{"compound": "KYVO₄", "space_group": "Pbcm", "method": "r²SCAN", "net magnetic moment [μB/atom]": 0.0}
{"compound": "ScVS2Se2", "space_group": "P3m1", "method": "DFT-LDA", "net magnetic moment [μB/atom]": 0.1}
{"compound": "W3Mo3Co7", "space_group": "R3m", "method": "GGA-PBEsol", "net magnetic moment [μB/atom]": 0.1}
{"compound": "ordered MnS₀.₅Te₀.₅", "space_group": "R-3m", "method": "SCAN", "net magnetic moment [μB/atom]": 0.0}
{"compound": "T′-praseodymium cuprate", "space_group": "I4/mmm", "system": "(001) in-plane biaxial strain of -0.5%", "method": "GGA-PBE", "net magnetic moment [μB/atom]": 0.5}
{"compound": "CeB₃C₃", "space_group": "R3m", "method": "GGA-PBEsol", "net magnetic moment [μB/atom]": 0.0}
{"compound": "B2 CuTi", "space_group": "Pm-3m", "method": "r²SCAN", "remark": "doubtful", "net magnetic moment [μB/atom]": 0.5}
{"compound": "MnRh2Sn", "space_group": "Fm-3m", "system": "on the lattice of MnRh2Ge", "method": "RPBE", "net magnetic moment [μB/atom]": 1.1, "lab value": "unstrained MnRh2Sn (Heusler, Fm-3m): saturation moment per atom 0.775 μB (5 K)"}
{"compound": "HgMn₂O₄", "space_group": "C2/c", "method": "GGA-PBE", "net magnetic moment [μB/atom]": 0.0}
{"compound": "MnCoPd₆", "space_group": "P4/mmm", "method": "revTPSS", "net magnetic moment [μB/atom]": 1.0}
{"compound": "Cr9Cu3O16", "space_group": "C2", "method": "r²SCAN", "net magnetic moment [μB/atom]": 0.9}
{"compound": "WCrCN", "space_group": "I-4m2", "system": "at 2 GPa", "method": "GGA-PBE", "net magnetic moment [μB/atom]": 0.5}
{"compound": "Fe₂GaP", "space_group": "P2₁", "method": "GGA-PBE", "net magnetic moment [μB/atom]": 0.5}
{"compound": "Li2NiV3O8", "space_group": "P31c", "method": "PBE+U", "net magnetic moment [μB/atom]": 0.0}
{"compound": "chromium antimony trisulfide", "system": "ultrathin sheet, biaxial in-plane strain ε = -2.4%", "method": "WC", "net magnetic moment [μB/atom]": 0.6}
{"compound": "W3VS4Se4", "space_group": "P-6m2", "method": "DFT-LDA", "net magnetic moment [μB/atom]": 0.0}
{"compound": "PVO₃", "space_group": "P4mm", "system": "at 5 GPa", "method": "RPBE", "net magnetic moment [μB/atom]": 0.2}
{"compound": "Rb₃CrH₆", "space_group": "I4/mmm", "method": "GGA-PBEsol", "net magnetic moment [μB/atom]": 0.3}
{"compound": "Mn₄Ir₃RhSi₄", "space_group": "Pm", "system": "uniaxial strain ε = -1.6% along [010]", "method": "GGA-PBE", "net magnetic moment [μB/atom]": 1.2}
{"compound": "CrMoN₂", "space_group": "P-3m1", "system": "P-3m1 ordered phase, 62% dissimilar pairs", "method": "DFT-LDA", "remark": "doubtful", "net magnetic moment [μB/atom]": 0.0}
{"compound": "MnFe₃", "space_group": "P2/m", "method": "MS2", "net magnetic moment [μB/atom]": 1.8}
{"compound": "Ba₃Cr₄O₉", "space_group": "R-3", "method": "PBE+U", "net magnetic moment [μB/atom]": 0.0}
{"compound": "CrPt₂CoO₄", "space_group": "P-1", "method": "DFT-LDA", "net magnetic moment [μB/atom]": 0.0}
{"compound": "chromium thiobromide", "space_group": "Pmmn", "system": "uniaxial strain ε = -0.8% along [001]", "method": "DFT-LDA", "net magnetic moment [μB/atom]": 1.0, "lab value": "unstrained CrSBr (orthorhombic layered van der Waals, Pmmn): saturation moment per atom 0.9167 μB (single crystal, in a saturating field, magnetization)"}
{"compound": "Fe₆Co₂PtNi₃", "space_group": "Pm", "system": "+2.4% (001) biaxial strain, out-of-plane dimension fixed", "method": "GGA-PBE", "net magnetic moment [μB/atom]": 1.8}
{"compound": "Zr₂FeNi₃", "space_group": "R-3m", "method": "WC", "net magnetic moment [μB/atom]": 0.1}
{"compound": "VSSe", "system": "sheet, +1% biaxial strain in its plane", "method": "BLYP", "net magnetic moment [μB/atom]": 0.3}
{"compound": "IrCoNiAl₃", "space_group": "P4mm", "system": "using the IrPtNiAl₃ cell parameters", "method": "GGA-PBEsol", "net magnetic moment [μB/atom]": 0.1}
{"compound": "chromium(III) nitride", "space_group": "I4/mmm", "system": "(001) in-plane biaxial strain of -1.2%", "method": "GGA-PBEsol", "net magnetic moment [μB/atom]": 0.0}
{"compound": "Na₂Mn₆AgO₁₂", "space_group": "P-3", "method": "r²SCAN", "net magnetic moment [μB/atom]": 1.0}
{"compound": "GdNi2Ga3", "space_group": "Cmcm", "method": "PBE+U", "net magnetic moment [μB/atom]": 1.2}
{"compound": "MnNi₂Al", "space_group": "Fm-3m", "system": "uniaxial strain ε = -3% along [001]", "method": "GGA-PBEsol", "net magnetic moment [μB/atom]": 1.0}